Calculated properties

Cd₂Mg₅S₇ (space group R3m) | PET-OMat-S (machine-learned potential) (remark: without LO-TO splitting) | highest optical phonon frequency at Γ: 383 1/cm
NbW₃Se₅Te₃ (space group P3m1), -1.5% uniaxial deformation along [0001] | rVV10 | calculated E_gap: 0.00 eV
KCaNb₂O₆ (space group Cmmm), +1.5% shear, axes [010] and [001] | PBEsol+DMFT | largest screened d-shell local moment in the paramagnetic phase: 0.101 μ_B | maximum instantaneous local moment of a d shell: 1.420 μ_B | quasiparticle mass enhancement 1/Z: 1.133
wurtzite zinc polonide, under biaxial strain of +1% in the (0001) plane | DFT (LDA) | E_strain: 1.868 meV/atom | avg. in-plane stress (+ = tension): 0.934 GPa
SrCaPb2Te4 (space group P2/m) | DFT-HSE06 | a: 8.006 Å | b: 4.621 Å | c: 8.040 Å | density: 6.227 g/cm^3 | mean nearest-neighbour distance: 3.257 Å
Sn4O5 (space group C2/m) | DFT-PBEsol | formation enthalpy: -1.23 eV atom⁻¹
ordered In₀.₇₅Ga₀.₂₅As₀.₅Sb₀.₅ (space group Pmm2) | N12 | θD from elastic constants: 231.0 K
Fe2Mo (space group P63/mmc), +1.5% biaxial strain in the (11-20) plane | WC (remark: doubtful) | calculated E_gap: 0.00 eV
MgPbZn₂Se₂S₂ (space group Cm) | DFT-r2SCAN | formation enthalpy: -0.88 eV atom⁻¹
Se₇O₆F₃₀ (space group R3̄) | rVV10 (remark: without LO-TO splitting) | highest optical phonon frequency at Γ: 690 1/cm
FeCoMn (space group Pnma), +2% uniaxial deformation along [010] | DFT-r2SCAN | longest Fe–neighbour distance in the first coordination sphere: 2.450 Å | mean transverse strain ε_trans: -0.417 %
delafossite copper gallium oxide (space group R3̄m), +1.12% shear, axes [11̄00] and [0001] | B3LYP | calculated E_gap: 2.85 eV; vs experiment: unstrained CuGaO2 (R-3m): band gap 2.55 eV (powder, optical absorption)
PbO (lead(II) oxide) (space group P6₃mc) | LC-ωPBE | calculated E_gap: 6.50 eV; vs experiment: PbO (tetragonal alpha-PbO, P4/nmm): band gap 1.9 eV (optical measurement)
La₆PAs₅ (space group C2/m), +1.5% shear, axes [001] and [010] | DFT-HSE06 | density of electronic states g(E) within roughly 0.4 eV on either side of the Fermi level: 0.058 states/eV per atom
MnRuGe (space group P6₃/mmc) | DFT-HSE06 | net spin moment: 1.21 μ_B/atom
Fe₂Pb (space group P3̄m1) | DFT-r2SCAN | atomic volume: 16.3 Å³ per atom
ZnCN₂ (zinc cyanamide) (space group R3̄m) | TM | atomic volume: 10.6 Å³ per atom; vs experiment: ZnCN2 (I-42d): volume 13.16 Å³/atom (293 K, diffraction)
NaBiS₂ (sodium bismuth sulfide) (space group I4₁/amd) | r2SCAN+rVV10 | relative energy E_rel (reference: R3̄m structure): 21.97 meV/atom
Cr₂CoGe (space group F4̄3m) | SevenNet-0 (machine-learned potential) | wavenumber of the lowest-lying optical phonon at the Brillouin zone centre (negative if imaginary): 35.64 1/cm
Ag₂Bi₂ZrO₄Se₂ (space group I4/mmm) | DFT-PBEsol (remark: doubtful) | extinction coefficient κ (λ = 589 nm): 0.749
gamma-ZrH (space group P42/mmc), +1.6% biaxial strain in the (001) plane | rSCAN | density of electronic states g(E) within roughly 0.2 eV on either side of the Fermi level: 0.459 states/eV per atom | E_strain: 3.475 meV/atom | avg. in-plane stress (+ = tension): 2.718 GPa
Zr₃GeO (space group Cmcm) | SevenNet-l3i5 (machine-learned potential) | shear modulus (VRH average): 61.28 GPa | VRH-averaged elastic modulus E: 162.1 GPa | Voigt-Reuss-Hill Poisson ratio ν_VRH: 0.323 | longitudinal acoustic velocity (polycrystalline average): 5.774 km/s | shear sound speed (polycrystalline): 2.953 km/s | θD from elastic constants: 382.1 K
AgRu (space group P4/mmm) | DFT-PBEsol (remark: doubtful) | net spin moment: 0.09 μ_B/atom
AuS2TaO7 (space group Cmcm), on the lattice of AgS2TaO7 | HSE06+D3(BJ) | optical absorption threshold at 10 per micron: 4.702 eV | reflectance R at λ = 589 nm: 11.62 % | RI at 589 nm: 2.034 | extinction coefficient κ (λ = 589 nm): 0.000 | RI at 193 nm: 2.633 | extinction coefficient κ (λ = 193 nm): 0.968